ordered Sc0.4In0.2Al0.4N [C2/m], +2% biaxial strain parallel to (001) | mTASK | computed lowest direct bandgap 2.999 eV
H1 Li1 [R3m], -4.5% biaxial strain parallel to (0001) | BEEF-vdW | computed lowest direct bandgap 3.752 eV
B2 Ge1 O6 Zn1 [R-3] | HSE06 hybrid DFT | computed lowest direct bandgap 6.197 eV
ordered In0.5Al0.5P0.5Sb0.5 [Pmm2], external pressure of 1.5 GPa | r2SCAN meta-GGA | computed lowest direct bandgap 0.668 eV
ordered AgIn0.5Ga0.5Te2 [I-4] | AM05 | computed lowest direct bandgap 0.307 eV; vs measured: AgIn0.5Ga0.5Te2 (alloy, I-42d): band gap = 1.16 eV (film, 295 K, optical absorption edge)
ordered AlSCl0.5Br0.5 [Cm], -1.2% biaxial strain parallel to (010) | r2SCAN+rVV10 | computed lowest direct bandgap 3.837 eV
kesterite CdAg2SnS4 | DD-RSH-CAM+SOC | computed lowest direct bandgap 1.821 eV
In2O3 [Pbcn], +3% biaxial strain in the (010) plane | DFT-LDA | computed lowest direct bandgap 0.850 eV; vs measured: unstrained In2O3 (bixbyite, Ia-3): band gap = 2.9 eV (direct)
ordered Sn0.5Si0.25Ge0.25O2 [I-4m2] | r2SCAN meta-GGA | computed lowest direct bandgap 2.518 eV
MgSc2HfO6 [R3] | DFT-LDA | computed lowest direct bandgap 4.532 eV
Au3NbSe3Te [R3m] | MGGAC | computed lowest direct bandgap 1.694 eV
Cd1 Li2 S1 Se2 Si1 Te1 [Cm], under biaxial strain of +2.4% in the (001) plane, other dimensions fixed | HSE06 hybrid DFT | computed lowest direct bandgap 2.540 eV
scheelite-type BaWO4, relaxed from I41/a | HSE06 hybrid DFT | computed lowest direct bandgap 6.305 eV
As1 Ba1 H1 Zn1 [P3m1], in the BaZnPH lattice | DFT-LDA | computed lowest direct bandgap 1.226 eV
LiCuSc2Se4 [I-42m] | sX-LDA | computed lowest direct bandgap 2.660 eV | hole effective mass (harmonic mean over directions) 1.418 m_e
ordered Sc0.5Al0.25Ga0.25N [C2/m], -1.2% biaxial strain parallel to (001) | HSE06 hybrid DFT | computed lowest direct bandgap 2.871 eV
MgZn2F6 [P-31m], at 4 GPa | HSE06 hybrid DFT | computed lowest direct bandgap 7.533 eV
As1 F6 N1 S2 [C2/m], external pressure of 0.5 GPa | HISS | computed lowest direct bandgap 3.585 eV
ordered In0.5Ga0.5Se0.5Te0.5 [P3m1] | r2SCAN+D4+SOC | computed lowest direct bandgap 0.446 eV
Ca4Zr3O10 [I4/mmm] | r2SCAN+rVV10 | computed lowest direct bandgap 4.021 eV
Cs1 F6 Rb1 Te1 [P3] | HSE06 hybrid DFT | computed lowest direct bandgap 6.236 eV
chalcopyrite MgSiP2 [I-42d] | r2SCANh | computed lowest direct bandgap 2.091 eV; vs measured: band gap = 2.34 eV (chalcopyrite, UV-vis-NIR transmittance)
Rb2ZnCl4 [I4/mmm] | v2-sregTM | computed lowest direct bandgap 3.971 eV
wurtzite AlAs | MS2 | computed lowest direct bandgap 2.302 eV; vs measured: AlAs (phase not stated): smallest direct gap = 3.1 eV (2 K)
Bi1 Br3 [C2/m] | HSE06 hybrid DFT | computed lowest direct bandgap 3.453 eV
Bi4 Ge1 S1 Te6 [P-3m1] | DD-r2SCANH+SOC (remark: doubtful: the gap is so narrow that the bands may be crossed or inverted) | computed lowest direct bandgap 0.055 eV
Nb1 O4 Tl1 [P2/c] | HISS+SOC | computed lowest direct bandgap 4.414 eV
ordered GaP0.75As0.25 [P3m1] | HISS | computed lowest direct bandgap 2.163 eV
Cd1 O6 Se1 Ti1 [P312], in the CdTiTeO6 lattice | r2SCAN+rVV10 | computed lowest direct bandgap 1.933 eV
Bi1 F5 O1 Rb2 [I4mm] | HSE06 hybrid DFT | computed lowest direct bandgap 3.928 eV
Rb2CaCl2I2 [I4/mmm], +2% biaxial strain in the (001) plane, other dimensions held | DFT (PBEsol) | computed lowest direct bandgap 4.012 eV
TlHSnF6 [P1] | DFT (PBEsol) | computed lowest direct bandgap 4.217 eV